DFT results

[PBE+D3(BJ)] PdAs2 (I4/mmm): atomic volume = 17.0 A^3/atom; vs lab value: PdAs2 (Pa-3): volume 17.81 Å³/atom (diffraction)
[PBE] Zr4N4Cl3Br, neutral Cl vacancy (site 1 of 2) in a sheet, 36-atom cell, from the pure elements (remark: doubtful: it includes the strain energy of another functional's geometry): ΔEf = 4.20 eV
[AM05] orthorhombic Ge2Si (#31), neutral Ge monovacancy (V_Ge) (next to 4 Si), 24-site supercell, μ_Ge at the Ge-rich limit (remark: doubtful: it includes the strain energy of another functional's geometry): ΔEf = 2.61 eV
[PBEsol] GaAlAs2 (P3m1): unit-cell parameter a = 4.001 angstrom, c lattice constant = 13.16 angstrom
[PBE] ferroelectric LiTaO3 (R3c), N substituting for O, 16.7% N: total magnetization of the cell = 1 Bohr magnetons, maximum local spin moment = 0.268 Bohr magnetons
[PBE] NbWTeS3, 2D sheet (remark: doubtful): WF = 4.79 eV
[PBE] CrFeCoSi (F-43m), (110) surface, 4.0 Å film: avg. NN distance rNN = 2.360 angstrom, slab thickness d between the centres of the outermost atoms = 2.226 angstrom, shortest interatomic distance d_min = 2.335 angstrom
[LDA] wurtzite aluminum monophosphide (11-20), 3.9 Å thick film: calculated min. direct gap = 2.361 eV; vs lab value: bulk AlP (F-43m): smallest direct gap 3.62 eV